Computed values

Within HSE06, Rb2BeSiS4 in C2/c is found to have a calculated bandgap of 3.62 eV. When TaCuO3 (R-3c) is measured, the band gap is 2.23 eV (powder, diffuse reflectance). TaCuO3 in R-3c was studied in r2SCAN+U+rVV10, where its calculated smallest valence-to-conduction band separation at the same k-point equals 1.64 eV. Within r2SCAN, a (010)-oriented OsIrSbTeSeS surface in Pc is found to have an ionization potential (IP) of 5.21 eV. CdPbBr4 in P2_12_12_1 was studied in r2SCAN+U, scaled to measurement, where its r²SCAN+U emission energy E_em of Mn²⁺ equals 2.29 eV. Within revTPSS, RhNbSi in Pnma is found to have a magnetization M of 0.00 μB/atom. Within r2SCAN+rVV10, W3C15As2O15 in P-1 is found to have a bulk modulus B of 11 GPa. Within r2SCAN+rVV10, SbB3S6 in P-1 is found to have a magnetization M of 0.00 μB/atom. Within HSE06, Ba3Sr9Bi4Br12 in R-3m is found to have a calculated bandgap of 1.95 eV. Within r2SCAN+U, Al3CuO6 in R3 is found to have a shear modulus of elasticity of 147 GPa and an E of 366 GPa. Zr4Cu3N4S4 in R-3m was studied in r2SCAN, where its magnetization M equals 0.00 μB/atom. Ba3CaBe4C2N8 in P4/nbm was studied in r2SCAN, where its V/N equals 13.6 Å³ per atom. La2RuIr5 in P-3m1 was studied in r2SCAN+rVV10, where its E_f equals -0.47 eV atom⁻¹.